monoclinic IrCu (No. 12) by PBEsol → lattice constant a 11.50 Å, length of lattice vector b 4.279 Å, lattice parameter c 6.602 Å, mass density 15.72 g cm⁻³, average nearest-neighbor distance ⟨d_NN⟩ 2.443 Å, β (conventional cell) 123.7 degrees
monoclinic In2GeSiO7 (No. 8), +0.75% biaxial strain parallel to (100) by HSE06@PBE → computed minimum direct band gap 3.892 eV
cubic Ru5Ni3 (No. 229) by SevenNet-l3i5 (machine-learned potential) → heat of formation 0.24 eV atom⁻¹
trigonal Mo2Ru3 (No. 164), under 2.5 GPa pressure by PBEsol → mean atomic volume 14.1 A^3/atom
MgZn2O3 (Cm), Cm order with 50% unlike pairs by HSE06@PBE → computed energy band gap 3.39 eV [lab value: MgZn2O3 (alloy, P63mc): band gap 3.99 eV (film, optical transmission)]
orthorhombic SrF2 (No. 62), sheared by +3.6% between the [001] and [010] axes by PBE → E_strain 0.386 meV/atom, shearing stress 0.236 GPa
rhombohedral In2GaAlSb4 (No. 160), under uniaxial strain of -0.5% in the [11-20] direction by PBE → mean atomic volume 33.2 A^3/atom
trigonal GeBiSb3Te7 (No. 156), -3% biaxial strain parallel to (11-20) by rev-vdW-DF2 → lattice constant a 4.250 Å, lattice parameter c 23.04 Å, mass density 6.933 g cm⁻³, average nearest-neighbor distance ⟨d_NN⟩ 2.986 Å, minimum distance from Bi to its nearest neighbors 3.030 Å, largest Bi–ligand distance in the first coordination shell 3.248 Å
sphalerite (ZnS) by PBE+D3(BJ) → computed minimum direct band gap 2.163 eV [lab value: band gap 3.54 eV (sphalerite, 298 K)]
monoclinic La2In2N3F3 (No. 6) by BLYP (remark: doubtful: it includes the strain energy of another functional's geometry) → heat of formation -1.67 eV atom⁻¹
orthorhombic Ti2NbN3 (No. 71) by MACE-MPA-0 (machine-learned potential) → wavenumber of the lowest-lying optical phonon at the Brillouin zone centre (negative if imaginary) 109.2 cm-1
orthorhombic SnGeO4 (No. 65), under uniaxial strain of +0.5% in the [100] direction by AM05 → wavenumber of the lowest-lying optical phonon at the Brillouin zone centre (negative if imaginary) 60.86 cm-1
monoclinic PbCdS2O6 (No. 6), +0.75% biaxial strain parallel to (001) by revPBE → m_h* (harmonic average over directions) 1.579 m_e
fluorite-type PtAl2 (Fm-3m), +1% biaxial strain in the (001) plane by PBE → mass density 7.815 g cm⁻³, average nearest-neighbor distance ⟨d_NN⟩ 2.581 Å, minimum distance from Al to its nearest neighbors 2.581 Å, largest Al–ligand distance in the first coordination shell 2.581 Å, ε_zz (z normal to the (001) plane) -1.237 % [lab value: unstrained PtAl2 (Fm-3m): density 7.963 g/cm³ (X-ray)]
orthorhombic Ti4AgCu3 (No. 38), +2% biaxial strain parallel to (001) by PET-MAD-S 1.6 (machine-learned potential) → mean atomic volume 15.1 A^3/atom
orthorhombic Co2PtNi (No. 65) by PBE → density of states within about 0.2 eV of the Fermi energy 1.146 states/eV per atom, average v_F 3.073 10⁵ m/s, spin polarization near E_F -70.99 %, largest atomic spin magnetic moment 1.765 μB, ħω_p (directional average) 6.165 eV, product of resistivity and electron mean free path, averaged over directions 6.526 10⁻¹⁶ Ω m²